DFT results

At the DFT-r2SCAN level, KNaSiF6 [P321] shows a volume of 14.6 Å³/atom. As measured, KNaSiF6 (Pnma) has a volume of 13.94 Å³/atom (diffraction). According to DFT-r2SCAN, BaMgO2 [P3121] has a bulk modulus of 86 GPa. At the r2SCAN+rVV10 level, MoSe3 [P212121] shows a volume of 23.8 Å³/atom. At the DFT-HSE06 level, Rh(NO3)3 [R-3c] shows a volume of 15.3 Å³/atom. At the DFT-r2SCAN level, N2OTa2 [Ibca] shows a net moment of 0.00 μB/atom. According to r2SCAN+U, CoRh3O6 [P-3m1] has a density of 7.00 g/cm³, an energy above competing phases of 20 meV/atom and a states at Fermi level of 0.28 per eV per atom. According to DFT-r2SCAN, GaLa2O6Y [P21/c] has a density of 6.53 g/cm³ and a cohesive energy of 6.51 eV/atom. According to r2SCAN+U, BeF6Mn [Imm2] (remark: the crystal is unstable) has an energy to give off F2 of 1.90 eV per molecule. According to DFT-HSE06, CuLa4O7 [C2/m] has a calculated band gap of 3.26 eV. According to r2SCAN+DMFT at 600 K, O10Rh3V2 [P21/c] (double counting: following, bands: r2scan, kelvin: 600) has a magnetic ions' share of the states at the poorer edge of the gap by DMFT, taken as 0 if there is no gap or a wide band sets it of 0.00 %. At the r2SCAN+rVV10 level, Ag9Au4Cu3S2Te6 [R3] (no spin) shows a shear modulus of 11.5 GPa and a Young's modulus of 32 GPa. At the r2SCAN+U level, zinc-blende MnO shows a largest atomic moment of 3.99 μB, a magnetisation of 0.00 T and a lead of parallel spins over the best other order of -178 meV per magnetic atom. Measurements on MnO (Fm-3m) find an ordered moment of 4.892 μB (for Mn, bulk). At the DFT-r2SCAN level, Mo2O5Sr2 [C2/m] shows a volume of 13.5 Å³/atom. At the DFT-r2SCAN level, the (103) surface of NbV3Mn6 [P4/mmm] shows a surface energy of 2.15 J/m2. According to r2SCAN+rVV10, CoPt2Te4 [C2/m] (no spin) has an energy of formation of -0.21 eV/atom. According to DFT-r2SCAN, the (101) facet of Nb2Tc [I4/mmm] has a surface energy of 3.02 J/m2. According to DFT-HSE06, Mn2SeS [Pmma] has a calculated band gap of 2.77 eV. According to DFT-r2SCAN, CaFe2N3Sc [R3m] has a density of 4.84 g/cm³, an energy above competing phases of 133 meV/atom, a cohesive energy of 5.15 eV/atom and a states at Fermi level of 0.08 per eV per atom. According to DFT-r2SCAN, Cr3S3Sn [Cm] has a density of 4.78 g/cm³, an energy above competing phases of 141 meV/atom, a cohesive energy of 3.84 eV/atom and a states at Fermi level of 0.39 per eV per atom. According to DFT-r2SCAN, CuCo2O4 [I41/amd] has a gain of a spin spiral over the lowest collinear order of 1.3 meV per magnetic atom, a twist of the spin spiral of 342 ° per nm, a period of the spin spiral of 11 Å and an angle from collinear of the spiral's nearest spins that turn of 65 °. At the DFT-r2SCAN level, CaN2Ni [Pm] shows a largest atomic moment of 0.39 μB, a magnetisation of 0.00 T, a size of the spin polarisation at Fermi level of 0.00 % and a lead of parallel spins over the best other order of -16 meV per magnetic atom. At the r2SCAN+rVV10 level, CuO3Sn [P-1] shows an energy of formation of -1.37 eV/atom. According to r2SCANh, CaCu2O2 [I41/amd] has a net moment of 0.00 μB/atom. At the r2SCAN+rVV10 level, AsMgScTe [Pnma] shows a volume of 23.1 Å³/atom. According to DFT-r2SCAN, the (10-1) facet of Fe2GeO5 [P2/m] (remark: may be polar) has a surface energy of 1.25 J/m2. According to r2SCAN+rVV10, GaS2 [Cc] has a density of 3.33 g/cm³, an energy above competing phases of 142 meV/atom and a cohesive energy of 3.60 eV/atom. At the r2SCAN+rVV10 level, 1T-GeS2 shows a density of 3.82 g/cm³ and a cohesive energy of 3.69 eV/atom. As measured, GeS2 (orthorhombic, Fdd2) has a density of 2.94 g/cm³ (287 K). As measured, GeS2 (phase not stated) has a cohesive energy of 3.63 eV per atom (heats of formation). At the r2SCAN+U level, Mg4VO5 [C2/c] shows a shear modulus of 129 GPa and a Young's modulus of 308 GPa. According to DFT-PBEsol, ScCo6Ga6 [Immm] has a volume of 12.8 Å³/atom. According to DFT-r2SCAN, O2Sr3 [Cmcm] has a density of 3.80 g/cm³, an energy above competing phases of 22 meV/atom, a cohesive energy of 4.57 eV/atom and a states at Fermi level of 0.27 per eV per atom. According to DFT-r2SCAN, Ag3GeInO5 [P-1] has a volume of 13.6 Å³/atom. According to DFT-r2SCAN, the (10-17) facet of Al4Cu3Mn [R-3m] has a surface energy of 1.47 J/m2.